DFT results

[DFT (r2SCAN)] monoclinic intermetallic CuAl [#11]: average volume per atom = 13.6 Å^3/atom; vs measured: CuAl (C2/m): volume = 14.03 Å³/atom (diffraction)
[DFT (r2SCAN)] tetragonal intermetallic ScTi2Ga4 [#139]: average volume per atom = 16.8 Å^3/atom
[DFT (r2SCAN)] hexagonal Ba3Pt2ZrO9 (barium platinum zirconium oxide) [#194]: average volume per atom = 14.3 Å^3/atom
[r2SCAN+U] VOF2 [P1]: average volume per atom = 12.4 Å^3/atom
[DFT (r2SCAN)] monoclinic iron platinum (FePt) [#8]: average volume per atom = 14.0 Å^3/atom; vs measured: FePt (P4/mmm): volume = 13.70 Å³/atom (diffraction)
[DFT (r2SCAN)] ScHf5Fe6 [Immm]: average volume per atom = 15.1 Å^3/atom
[DFT (r2SCAN)] orthorhombic Tl2TiO3 (thallium titanium oxide) [#62]: average volume per atom = 19.3 Å^3/atom
[DFT (r2SCAN)] hexagonal intermetallic Mg3Cd [#194]: average volume per atom = 21.4 Å^3/atom
[DFT (r2SCAN)] hexagonal intermetallic La6CoZn2 [#189]: average volume per atom = 28.3 Å^3/atom
[DFT (r2SCAN)] monoclinic Sc2NbC2 (scandium niobium carbide) [#15]: average volume per atom = 14.7 Å^3/atom
[DFT (r2SCAN)] tetragonal intermetallic BaZn2Al2 [#139]: average volume per atom = 22.8 Å^3/atom
[DFT (r2SCAN)] trigonal intermetallic Zn4Ga7Al [#164]: average volume per atom = 16.8 Å^3/atom
[DFT (r2SCAN)] tetragonal Ca2MgPd4Ge3 (calcium magnesium palladium germanide) [#115]: average volume per atom = 19.0 Å^3/atom
[DFT (r2SCAN)] orthorhombic intermetallic Ti3IrCu2 [#65]: average volume per atom = 14.4 Å^3/atom
[DFT (r2SCAN)] orthorhombic Cs3(BF4)F2 [#36]: average volume per atom = 24.7 Å^3/atom
[r2SCAN+U] monoclinic TiV2O6 (titanium vanadium oxide) [#12]: average volume per atom = 12.6 Å^3/atom
[r2SCAN+rVV10] FrCuNpSe3 [Cmcm]: average volume per atom = 29.5 Å^3/atom
[DFT (r2SCAN)] monoclinic Rb3La2PuO6 (rubidium lanthanum plutonium oxide) [#12]: average volume per atom = 19.3 Å^3/atom
[DFT (r2SCAN)] BaCuTeF [P4/nmm]: average volume per atom = 23.0 Å^3/atom
[r2SCAN+rVV10] monoclinic CsCoUSe3 (cesium cobalt uranium selenide) [#11]: average volume per atom = 30.5 Å^3/atom
[DFT (r2SCAN)] monoclinic NaEuP4O12 [#14]: average volume per atom = 12.9 Å^3/atom
[r2SCAN+rVV10] CoNb3Se8 [Pmm2]: average volume per atom = 21.3 Å^3/atom
[r2SCAN+U] triclinic Mn3Cr2Sb(PO4)6 [#1]: average volume per atom = 12.1 Å^3/atom
[r2SCAN+rVV10] K5O2Cl2 [C2/m]: average volume per atom = 26.3 Å^3/atom
[DFT (r2SCAN)] orthorhombic LiUHfS4 (lithium uranium hafnium sulfide) [#74]: average volume per atom = 23.6 Å^3/atom
[DFT (r2SCAN)] Ni5Au [Cmmm]: average volume per atom = 11.7 Å^3/atom
[DFT (r2SCAN)] orthorhombic NaMg2IO6 [#58]: average volume per atom = 11.5 Å^3/atom
[DFT (r2SCAN)] MgFeSn2 [Cmcm]: average volume per atom = 20.1 Å^3/atom
[r2SCAN+rVV10] orthorhombic Rb2HgTiS4 (rubidium mercury titanium sulfide) [#70]: average volume per atom = 29.1 Å^3/atom
[DFT (r2SCAN)] BaPdF4 [Fddd]: average volume per atom = 17.1 Å^3/atom
[DFT (r2SCAN)] orthorhombic intermetallic Cu2InSn [#38]: average volume per atom = 17.8 Å^3/atom
[DFT (r2SCAN)] Mg3Rh3CuGa2 [P-62m]: average volume per atom = 14.5 Å^3/atom